Computed values

MACE-MPA-0 (machine-learned potential) predicts that the (001) surface of Pt2Mo-type VNi2 in Immm (7.5 Å film) has a surface energy of 2.60 J/m². DFT (PBE) predicts that a N dopant on an O site (NO) (site 2 of 4) in Ca2GeO4 in P21/c, #14 (substituted fraction x = 1/16) (remark: doubtful: it includes the strain energy of another functional's geometry) has a substitution energy of 4.86 eV. rVV10 predicts that MnPSe3 in C2/m (remark: not the ground state) has a lattice constant a of 6.417 Å, a lattice constant b of 11.11 Å, a lattice constant c of 7.043 Å, a density of 4.473 g/cm³, a mean distance to the nearest neighbour of 2.341 Å and a β of the conventional cell of 107.3 °. DFT (PBEsol) gives a neutral vacancy on the As sublattice (VAs) (site 3 of 4) in ordered Ga0.375Al0.625As0.5Sb0.5 in P3m1, #156 (48-atom supercell) a mean outward shift of the defect site's first shell of neighbours of -0.245 Å and a largest shift of a host atom of 0.576 Å. rev-vdW-DF2 gives a neutral Li interstitial (Li(i)) in NbS8W3 in Pmm2, #25 (24 atoms per supercell, pure elements as reference) (remark: doubtful: it includes the strain energy of another functional's geometry) a formation energy of -1.76 eV. optB86b-vdW gives a Zn dopant on an Al site (ZnAl) in AlMo6Pt in Pm-3, #200 (substituted fraction x = 1/4) (remark: doubtful: it includes the strain energy of another functional's geometry) a substitution energy of 1.02 eV. DFT-LDA predicts that Sb4SeS3I4 in Pm has a theoretical band gap of 1.30 eV. DFT (PBEsol) gives AgZn in C2/m, #12 a volume of 15.2 Å³ per atom. When AgZn (Pm-3m) is measured, the volume is 15.72 Å³/atom (diffraction). WC predicts that ZrTiSi4 in F222 has a density of states within about 0.4 eV of the Fermi level of 0.340 states/eV per atom. WC predicts that the (010) surface plane of ordered Ga0.5Al0.5P0.75As0.25 in Cm, #8 (d_slab = 5.9 Å) has an ionization energy of 5.51 eV. PBE+D3(BJ) gives NbMo2ReS8 in Pm a volume of 17.4 Å³ per atom. DFT (PBEsol) predicts that Al3FeNi2 in P-3m1, #164 has a formation energy of -0.57 eV per atom. PBE+D3 predicts that a 2D slab of ordered Sb2S1.5Se1.5 in P2/m, #10 (1-layer) has an electron effective mass of 0.15 electron masses. PBE0 predicts that a neutral S antisite on the Sn site (SSn) in HfS4Sn in P-3m1, #164 (24-atom supercell) has a theoretical widest gap near the Fermi level of 2.492 eV and a theoretical gap between filled and empty levels of 2.492 eV. WC predicts that AlLaO6Y2 in R3, #146 (remark: doubtful: it includes the strain energy of another functional's geometry) has a formation energy of -3.31 eV per atom. RPBE gives In substituting for Cd in zinc-blende CdSe in F-43m (1 in 16) (remark: doubtful: it includes the strain energy of another functional's geometry) a substitution energy of 0.61 eV.